DFT results

According to HSE06, Al₂PAs(112̄0) surface (R3m, rhombohedral) (thickness t = 9.9 Å) has an E_vac − E_VBM of 5.96 eV.
At the HSE06@PBE level, the (010) surface of hafnium zirconium oxide (HfZrO₄) (Pc, monoclinic) (thickness t = 5.0 Å) shows an E_vac − E_VBM of 8.36 eV.
At the r²SCAN level, GeSb₂Se₄(112̄0) surface (R3̄m, rhombohedral) (thickness t = 3.9 Å) shows an E_vac − E_VBM of 5.44 eV.
According to HSE06@PBE, 3C-SiC(110) surface (H-passivated thin film, t = 7.7 Å) has an E_vac − E_VBM of 5.71 eV.
According to PBE+D4, In₃AsSb₂(010) surface (Imm2, orthorhombic) (thickness t = 13.5 Å) has an E_vac − E_VBM of 4.55 eV.
At the PBE level, the (110) surface of aluminum arsenide (AlAs) (thickness t = 4.1 Å) shows an E_vac − E_VBM of 5.62 eV. Experiment gives AlAs (F-43m) an ionisation energy of 6 eV.
According to rev-vdW-DF2, a sheet of Mo2STe3 (Pmc21) (2 layers) (remark: doubtful) has an E_vac − E_VBM of 4.55 eV.
According to AM05, K₅Cl₃Br₂(112̄0) surface (R3̄m, rhombohedral) (thickness t = 9.0 Å) has an E_vac − E_VBM of 5.35 eV.
According to rev-vdW-DF2, Ga₃AlN₃P(010) surface (Cm, monoclinic) (thickness t = 8.3 Å) has an E_vac − E_VBM of 5.25 eV.
At the rev-vdW-DF2 level, a sheet of gamma-InSe (R3m) (1 layer) shows an E_vac − E_VBM of 6.18 eV.
According to PBEsol, the (010) surface of gallium aluminum arsenide (GaAlAs₂) (Cm, monoclinic) (thickness t = 8.0 Å) has an E_vac − E_VBM of 5.39 eV.
According to HSE06@PBE, Cs₂GeCl₆(111) surface (Fm3̄m, cubic) (thickness t = 17.1 Å) has an E_vac − E_VBM of 7.50 eV.
According to PBEsol, CdGeN₂(112̄0) surface (P3m1, trigonal) (thickness t = 6.6 Å) has an E_vac − E_VBM of 5.23 eV.
At the PBEsol level, a (110) surface slab of calcium telluride (CaTe) (with a thickness of about 9 Å) shows an E_vac − E_VBM of 4.43 eV.
At the PBEsol level, the (11-20) surface of In2Al3As4Sb (R3m) (6.3 Å film) shows an E_vac − E_VBM of 5.15 eV.
According to PBEsol, the (112̄0) surface of silver copper iodide (AgCuI₂) (P3m1, trigonal) (thickness t = 4.3 Å) has an E_vac − E_VBM of 5.06 eV.
At the optB86b-vdW level, an atomically thin sheet of NaGeI₃ (P2₁/m, monoclinic) (1L) shows an E_vac − E_VBM of 6.09 eV.
According to PBE+D3(BJ), Al₅PAs₃Sb(010) surface (Imm2, orthorhombic) (thickness t = 8.2 Å) has an E_vac − E_VBM of 4.90 eV.
At the HSE06 level, a sheet of WMoSe4 (Pmma) (4 layers) shows an E_vac − E_VBM of 5.27 eV.
At the HSE06@PBE level, an atomically thin sheet of BiSbI₆ (P312, trigonal) (thickness of 2 layers) shows an E_vac − E_VBM of 6.53 eV.
At the HSE06@PBE level, an atomically thin sheet of YInSSe₂ (R3m, rhombohedral) (thickness of 2 layers) (remark: doubtful) shows an E_vac − E_VBM of 7.48 eV.
According to LDA, an atomically thin sheet of GeAsSe has an E_vac − E_VBM of 5.86 eV.
According to PBEsol, GeSi₂(010) surface (Imma, orthorhombic) (H-passivated thin film, t = 17.5 Å) has an E_vac − E_VBM of 4.39 eV.
According to PBE+D3(BJ), a sheet of Bi2Sb2SeTe5 (C2/m) (2 layers) has an E_vac − E_VBM of 4.83 eV.
At the r²SCAN level, beta-Sn₃N₄(0001) surface (thickness t = 5.2 Å) shows an E_vac − E_VBM of 5.82 eV. In the lab, Sn3N4 (Fd-3m) shows an ionisation energy of 5.9 eV (film).
At the HSE06 level, the (0001) surface of Sc2O3 (P-3m1) (5.5 Å film) shows an E_vac − E_VBM of 8.16 eV.
At the HSE06@PBE level, a (100) surface slab of SiO₂ (approximately 13 Å thick, with S on the outermost O sites) shows an E_vac − E_VBM of 4.95 eV.
According to HSE03, the (100) surface of strontium gallium tantalum oxide (Sr₂GaTaO₆) (I4/m, tetragonal) (thickness t = 11.1 Å) has an E_vac − E_VBM of 6.71 eV.
According to LDA, an atomically thin sheet of MoSeTe (P6₃mc, hexagonal) (1L) (remark: doubtful) has an E_vac − E_VBM of 5.74 eV.
According to TPSS, HfGeN₂O(010) surface (Cc, monoclinic) (thickness t = 6.2 Å) has an E_vac − E_VBM of 4.98 eV.
According to revPBE, rock-salt KH(001) surface (thickness t = 22.4 Å) has an E_vac − E_VBM of 3.75 eV.
According to LDA, the (0001) surface of β-Si3N4 (P63/m) (7.3 Å film) has an E_vac − E_VBM of 6.05 eV.